First-principles data

Q: What does r2SCAN give for the (0001) facet of AlV2C MAX phase?
A: The surface energy γ is 2.50 J/m2.

Task: estimate the PBEsol+DMFT at 600 K with a fixed double counting result for tetragonal BeRh5Mg2B2 [#127].
Answer: share of the density of states projected onto magnetic ions at the poorer gap edge in dynamical mean-field theory (0 if there is no gap or a wide band sets it) 0.00 %

Task: estimate the HSE06+D3 result for tetragonal ordered CdTe0.5Se0.5 [#115].
Answer: volume 30.5 Å³ per atom

Q: What does HSE06 give for tetragonal LaNaO2 [#141]?
A: The calculated minimum direct band gap is 4.55 eV, the calculated density is 4.91 g/cm³ and the E_compound − E_competing phases is -65 meV atom⁻¹.

Q: What does HSE06 give for rhombohedral InScTe3 [#160]?
A: The calculated band gap is 1.24 eV.

Q: What does r2SCAN give for cubic InGd3O6 [#206]?
A: The E(lowest collinear) − E(spin spiral) is 0.0 meV per magnetic atom, the turn angle per unit length of the magnetic spiral is 0 ° per nm and the canting angle from collinear alignment of the spin spiral's closest spins that rotate relative to each other is 0.00 °.

Q: What does HSE06 give for monoclinic ZrSe2Cl2 [#12]?
A: The calculated minimum direct band gap is 1.76 eV and the calculated Eg^SOC is 1.68 eV.

Q: What does r2SCAN give for the (210) facet of orthorhombic Co2Si?
A: The vacuum work function is 4.81 eV.

Q: What does PBEsol give for chalcopyrite CuBSe2 [I-42d]?
A: The compression modulus is 102 GPa.

Q: What does r²SCAN+rVV10 give for cubic ReTeS [#216]?
A: The calculated band gap is 0.27 eV.

Task: estimate the r2SCAN result for monoclinic BaSiP2O8 [#12].
Answer: net magnetization 0.00 Bohr magnetons per atom

Task: estimate the r²SCAN+rVV10 result for matlockite-type CaHBr.
Answer: shear modulus μ 21 GPa and Young modulus 52 GPa

As measured, CdGa2Te4 (I-4) has a volume of 31.32 Å³/atom (diffraction).
Q: What does HSE06+D3 give for defect chalcopyrite CdGa2Te4 [I-4]?
A: The volume is 30.5 Å³ per atom.

Task: estimate the PBE0 result for monoclinic Ru3Sr2O8 [#12].
Answer: calculated band gap 2.71 eV

Q: What does r2SCAN give for RbSc2F7 [Cmmm]?
A: The volume is 14.3 Å³ per atom.

When TiSi2 (Fddd) is measured, the work function is 3.95 eV.
Task: estimate the r2SCAN result for the (010) facet of C49-TiSi2.
Answer: vacuum work function 4.18 eV